Within r2SCAN meta-GGA, NaAg2F3 (space group R-3m) is found to have a total magnetic moment per atom of 0.0 Bohr magnetons per atom.
Cs2AgAs (space group Cmcm) was studied in DFT (PBE), where its total magnetic moment per atom equals 0.0 Bohr magnetons per atom.
Mg4FeO5 (space group Cm) was studied in r2SCAN+U, where its ΔHf equals -2.7 eV per atom.
FeCo (space group Fd-3m) was studied in r2SCAN meta-GGA, where its mean atomic volume equals 11 A^3/atom. Experimentally, FeCo (Pm-3m) has a volume of 11.66 Å³/atom (diffraction).
Within the RPA on formation and cohesion (on PBEsol's orbitals), NaBaSb (space group P-62m) is found to have a formation energy in the random phase approximation of -1.02 eV per atom and a cohesive energy in the random-phase approximation of 2.84 eV per atom.
TlCuO2 (space group Cmcm) was studied in r2SCAN meta-GGA, where its crystal density equals 7.35 g/cm³, its decomposition energy (negative if stable) equals 86 meV/atom and its atomization energy per atom equals 3.58 eV per atom.
Hg2Nb2O7 (space group Fd-3m) was studied in r2SCAN meta-GGA, where its total magnetic moment per atom equals 0.0 Bohr magnetons per atom.
Within r2SCAN+rVV10 with independent particles and HSE06's gap, where absorption reaches 1 per μm, CsSbSe2 (space group P21/c) (gap: HSE06, wavelength: 589, thickness: 500) (remark: by direct transitions alone, 0.30 eV above the indirect gap) is found to have a photon energy at which the absorption coefficient reaches 1 μm⁻¹ of 2.23 eV.
zinc-blende ZnSe was studied in r2SCAN meta-GGA, where its crystal density equals 5.27 g/cm³, its decomposition energy (negative if stable) equals -527 meV/atom and its atomization energy per atom equals 2.85 eV per atom. Experiment gives ZnSe (F-43m) a density of 5.28 g/cm³ (sphalerite) and a cohesive energy of 119.2 kcal/mol (atomization energy per formula unit).
RbCo2F6 (space group F-43m) was studied in r2SCAN+U, where its crystal density equals 4.17 g/cm³ and its decomposition energy (negative if stable) equals 45 meV/atom.
Within DFT (PBE), Sc4Rh7P6 (space group Im-3m) is found to have a total magnetic moment per atom of 0.0 Bohr magnetons per atom.
Cs2NiO3 (space group P-1) (double counting: following, kelvin: 600) was studied in PBEsol+DMFT at 600 K, where its spectral weight on magnetic ions normalised to the total at the poorer edge of the DMFT energy gap, assigned 0 if there is no gap or a broad band sets it equals 0.0 %.